## InPO3 (R3m), -1.5% axial strain in the [11-20] direction
MS2 results
computed E_gap: 1.28 eV

## hexagonal lanthanum oxide
RPBE results
computed E_gap: 3.93 eV
expt.: band gap = 6.0 eV (indirect, approximate)

## InGa2YN4 (P2/m)
PBE results
computed E_gap: 0.30 eV

## zinc-blende ZnSe (F-43m)
SCAN results
computed E_gap: 1.83 eV
expt.: band gap = 2.67 eV (300 K, direct)

## Li5AuCl6 (R3)
PBE results
computed E_gap: 2.66 eV

## Ge2STe (Cm)
PBE results
computed E_gap: 0.48 eV

## Cd5SeTe4 (R3m), +0.8% biaxial strain in the (0001) plane
PBE results
computed E_gap: 0.33 eV
expt.: unstrained Cd5SeTe4 (alloy, F-43m): band gap = 1.43 eV (photoluminescence)

## hcp palladium, +1% (10-10) biaxial strain
rev-vdW-DF2 results
computed E_gap: 0.00 eV
expt.: unstrained Pd (phase not stated): band gap = 0 eV (a metal, no gap)

## Ti3Zr2N5 (R-3m), 4.5 GPa
revPBE results
computed E_gap: 0.00 eV

## ZrHfN2 (P4/mmm), +3% biaxial strain in (001), no Poisson relaxation
MS2 results
computed E_gap: 0.00 eV

## Mo3WS8 (Imm2), -2% axial strain in the [001] direction
rev-vdW-DF2 results
computed E_gap: 0.89 eV

## L10 TiGa (P4/mmm), +2.4% biaxial strain in the (001) plane, other dimensions held
PBEsol results
computed E_gap: 0.00 eV